GGA-PBEsol run on tetragonal Zr-Ru-Ga compound Zr4RuGa [No. 124] finished: volume per atom = 20 Å³ per atom
MS0 run on tetragonal Ca-Co-Pb compound CaCo2Pb2 [No. 139] finished: volume per atom = 21 Å³ per atom
LDA run on BaLa2SnO6 [R-3] finished: volume per atom = 16 Å³ per atom
PET-OMat-S (machine-learned potential) run on trigonal tantalum vanadium tungsten nitride Ta2VWN4 [No. 156], biaxially strained by -2.4% in the (0001) plane finished: volume per atom = 10 Å³ per atom
r²SCAN+D3(BJ) run on orthorhombic BiN2F5 [No. 71], biaxially strained by -1.5% in the (100) plane finished: volume per atom = 16 Å³ per atom
r²SCAN run on orthorhombic In4GaAs3Sb2 [No. 44] finished: volume per atom = 24 Å³ per atom
HSE06+D3(BJ) run on C10H6As4O4 [Fmmm], +1.2% biaxial strain in the (001) plane finished: volume per atom = 15 Å³ per atom
PET-OMAD-S+D3(BJ) (machine-learned potential) run on monoclinic strontium gallium arsenide Sr3Ga2As4 [No. 15], biaxially strained by +1.6% in the (100) plane finished: volume per atom = 26 Å³ per atom
r²SCAN+D3(BJ) run on monoclinic P2S3O2 [No. 15] finished: volume per atom = 19 Å³ per atom
PET-MAD-S 1.6 (machine-learned potential) run on monoclinic Mg2Pb3GeSn2Se8 [No. 12] finished: volume per atom = 26 Å³ per atom
MACE-MPA-0+D3(BJ) (machine-learned potential) run on rhombohedral aluminum molybdenum oxide Al6MoO12 [No. 148] finished: volume per atom = 9 Å³ per atom
AM05 run on monoclinic gold selenide AuSe [No. 15] finished: volume per atom = 22 Å³ per atom; vs expt.: AuSe (C2/m): volume 23.11 Å³/atom (diffraction)